Computed values

In experiments on TaS2 (Fmm2) at ambient pressure, the volume is 35.06 Å³/atom (diffraction). According to DFT (LDA), 3R-TaS2 (at 2 GPa) has a volume of 17 Å³/atom. At the PBE+D3(BJ) level, VPbSSe3 (P3m1) shows a volume of 22 Å³/atom. At the PBE+D3(BJ) level, ZrSSe (R3m) shows a volume of 23 Å³/atom. At the DFT-PBEsol level, NbZrTi2Si4 (Pmmm) (+1.6% uniaxial strain along [001]) shows a volume of 15 Å³/atom. When unstrained TiB (Pnma) is measured, the volume is 10.67 Å³/atom (diffraction). According to PET-MAD-S 1.6 (machine-learned potential), FeB-type TiB (+1% biaxial strain in the (001) plane) has a volume of 11 Å³/atom. At the MACE-MPA-0 (machine-learned potential) level, Nb2W5 (C2/m) (-1% biaxial strain in the (010) plane) shows a volume of 16 Å³/atom. At the PET-OMat-S+D3(BJ) (machine-learned potential) level, Bi3Te2Se (P3m1) (+0.5% biaxial strain in the (0001) plane) shows a volume of 32 Å³/atom. At the SevenNet-0 (machine-learned potential) level, W3MoO12 (Pmm2) (+3% uniaxial strain along [010]) shows a volume of 15 Å³/atom. Experiment gives unstrained Li2CO3 (C2/c) a volume of 9.74 Å³/atom (diffraction). At the PET-OMat-S (machine-learned potential) level, zabuyelite (Li2CO3) (C2/c) (-1.5% biaxial strain in the (100) plane) shows a volume of 10 Å³/atom. According to MACE-MPA-0 (machine-learned potential), Si7C (C2/m) (+1.5% biaxial strain in the (001) plane) has a volume of 18 Å³/atom. According to DFT (LDA), Sr2TiPbO6 (P4/mmm) has a volume of 13 Å³/atom. At the DFT-PBEsol level, ordered Cd2Ge0.5Si0.5O4 (P3m1) shows a volume of 14 Å³/atom. According to BLYP+D3, ordered Mg0.25Zn0.75O (Pmm2) (+1.5% biaxial strain in the (001) plane) has a volume of 13 Å³/atom. According to DFT-PBE, La3PrO4Cl4 (I4mm) has a volume of 20 Å³/atom. According to rSCAN, W2Mo (I4/mmm) has a volume of 16 Å³/atom. According to DFT-PBE, Au2Ni3Sn2 (Cm) has a volume of 17 Å³/atom. Experiment gives unstrained SrTiO3 (I4/mcm) a volume of 11.84 Å³/atom (diffraction). At the rigid-ion Morse (force field) level, tetragonal SrTiO3 (I4/mcm) (-1.5% biaxial strain in the (001) plane) (remark: doubtful) shows a volume of 12 Å³/atom. Experimentally, unstrained MgF2 (P42/mnm) has a volume of 10.88 Å³/atom (diffraction). According to DFT-PBEsol, rutile MgF2 (P42/mnm) (-2.4% biaxial strain in the (001) plane) has a volume of 11 Å³/atom. According to rVV10, Al2NP (Amm2) has a volume of 18 Å³/atom. When HfN (Fm-3m) is measured, the volume is 11.53 Å³/atom (diffraction). According to AM05, rock-salt HfN (Fm-3m) has a volume of 11 Å³/atom. At the CHGNet 0.3.0 (machine-learned potential) level, ScPb2TaO6 (Pmm2) shows a volume of 14 Å³/atom. At the PET-MAD-S 1.6+D3(BJ) (machine-learned potential) level, ZrGe2SiO8 (Cmmm) (-1.6% biaxial strain in the (001) plane) shows a volume of 9 Å³/atom. According to DFT-r2SCAN, ScBa2NbO6 (P4/mmm) has a volume of 14 Å³/atom. At the SevenNet-0 (machine-learned potential) level, IrCo2Pt (I-4m2) (+1% biaxial strain in the (100) plane) shows a volume of 13 Å³/atom. At the PET-MAD-S 1.6 (machine-learned potential) level, Si5C (I-4m2) (-2% uniaxial strain along [001]) shows a volume of 16 Å³/atom. According to DFT-PBE, ordered SrTi0.5Hf0.5O3 (Amm2) (-1% biaxial strain in the (001) plane) has a volume of 13 Å³/atom. According to SevenNet-l3i5 (machine-learned potential), AuZnAl (F-43m) has a volume of 19 Å³/atom. At the AM05 level, Hf2TiSiO8 (I-4m2) shows a volume of 11 Å³/atom. According to optB88-vdW, SnZrS2Te2 (P-6m2) has a volume of 27 Å³/atom. At the PET-OMat-S (machine-learned potential) level, Ti3Co2NiSi3 (Amm2) shows a volume of 13 Å³/atom. Experiment gives Ag2HgO2 (P43212) a volume of 16.05 Å³/atom (diffraction). At the MACE-MPA-0 (machine-learned potential) level, Ag2HgO2 (I4/mmm) shows a volume of 16 Å³/atom. In the lab, unstrained SbBr3 (P212121) shows a volume of 34.39 Å³/atom (diffraction). According to r2SCAN+D4, SbBr3 (C2/m) (-0.8% uniaxial strain along [100]) has a volume of 34 Å³/atom.